Calculated properties

Within r2SCAN, NaSn2F5 (space group P42/nbc) is found to have a magnetic moment per atom of 0.00 μB per atom. Within r2SCAN, SrSi4O9(20-21) (space group P321) is found to have a surface energy σ of 1.33 J/m2. Within r2SCAN, Hf3ZrAsN4Te (space group P-3m1) is found to have a ΔEf of -1.59 eV per atom. Cr8PaSn8As7O48 (space group Cmm2) was studied in r2SCAN+U (remark: the magnetic order is undecided), where its largest site-resolved magnetic moment equals 2.45 μ_B, its net magnetization equals 0.00 T and its E(lowest non-FM order) − E(FM) equals -1 meV per magnetic atom. Within r2SCAN, YZr2(10-11) (space group P6/mmm) is found to have a non-dissociative CH4 adsorption energy with the r2SCAN functional of -0.20 eV. Within optB88-vdW, the (0001) surface of 2H-NbSe2 (space group P63/mmc) is found to have an electron work function of 5.83 eV. When NbSe2 (P63/mmc) is measured, the work function is 5.9 eV. The (0001) surface of Na2P (space group P-6m2) was studied in RPBE, where its RPBE adsorption energy of H equals -0.12 eV, its energy of adsorption of OH (GGA-RPBE) equals -0.14 eV and its RPBE adsorption energy of H relative to that of OH equals 0.02 eV. Within r2SCAN, ordered Mg0.5Cd0.5SnAs2(102) (space group I-4) is found to have a surface energy σ of 0.64 J/m2. Ba3MgNb32O56 (space group Pm) was studied in r2SCAN, where its magnetic moment per atom equals 0.00 μB per atom. Within the study of a defect in DD-RSH-CAM (with r2SCAN+rVV10's lattice and size correction), a Cl-site vacancy (VCl) in RbMgCl3 (rubidium magnesium chloride) (space group Pm-3m) is found to have a DD-RSH-CAM depth of the anion-vacancy donor level below the CBM of 1.83 eV, a defect acceptor ionization energy EA − EV from DD-RSH-CAM of 6.11 eV and a min(ET − EV, EC − ET) for the deepest defect level in DD-RSH-CAM of 1.83 eV. Gd8Ti4O19 (space group P-1) was studied in r2SCAN, where its bulk modulus K equals 136 GPa. Within r2SCAN+rVV10, TlGa2(BO3)3 (space group Cc) is found to have a V/N of 9.5 Å³ per atom.